According to GFN1-xTB (tight binding), AlW6 (Fmmm) (remark: without LO-TO splitting) has a highest phonon wavenumber at q = 0 (without LO–TO splitting) of 282 cm-1. According to MACE-MPA-0 (machine-learned potential), Sn4SiGe5 (Imm2) (remark: without LO-TO splitting) has a highest phonon wavenumber at q = 0 (without LO–TO splitting) of 308 cm-1. According to r²SCAN, ZnCdO2 (P4/mmm) (biaxially strained by +3.6% in the (100) plane) (remark: without LO-TO splitting) has a highest phonon wavenumber at q = 0 (without LO–TO splitting) of 422 cm-1. At the PBEsol level, NaH (Fm-3m) (-2.25% biaxial strain in the (001) plane) (remark: without LO-TO splitting) shows a highest phonon wavenumber at q = 0 (without LO–TO splitting) of 598 cm-1. In experiments on unstrained NaH (Fm-3m), the highest zone-centre phonon is 500.3 cm⁻¹ (powder, zone-centre TO phonon). At the r²SCAN level, marcasite-type RuP2 (Pnnm) (+3% uniaxial strain along [100], other dimensions held) (remark: without LO-TO splitting) shows a highest phonon wavenumber at q = 0 (without LO–TO splitting) of 487 cm-1. According to LDA, AuCu3-type ScGa3 (remark: without LO-TO splitting) has a highest phonon wavenumber at q = 0 (without LO–TO splitting) of 261 cm-1. According to SevenNet-0 (machine-learned potential), La2TiScO6 (P4/mmm) (remark: without LO-TO splitting) has a highest phonon wavenumber at q = 0 (without LO–TO splitting) of 658 cm-1. According to r2SCAN+D3(BJ), W2SSeTe2 (P3m1) (under biaxial strain of +3% in the (0001) plane, other dimensions fixed) (remark: without LO-TO splitting) has a highest phonon wavenumber at q = 0 (without LO–TO splitting) of 379 cm-1. At the PBE+D3(BJ) level, W2Mo2S3Se5 (P3m1) (external pressure of 8 GPa) (remark: without LO-TO splitting) shows a highest phonon wavenumber at q = 0 (without LO–TO splitting) of 456 cm-1. At the PBE level, RuNbN2 (P4/mmm) (external pressure of 12 GPa) (remark: without LO-TO splitting) shows a highest phonon wavenumber at q = 0 (without LO–TO splitting) of 496 cm-1. At the PBE+D3(BJ) level, alpha-beryllium bromide (-1.5% [001] uniaxial strain) (remark: without LO-TO splitting) shows a highest phonon wavenumber at q = 0 (without LO–TO splitting) of 596 cm-1. When unstrained BeBr2 (Ibam) is measured, the highest zone-centre phonon is 585 cm⁻¹ (powder, Raman spectroscopy). At the GFN1-xTB (tight binding) level, In4PAs2Sb (Cm) (remark: without LO-TO splitting) shows a highest phonon wavenumber at q = 0 (without LO–TO splitting) of 331 cm-1.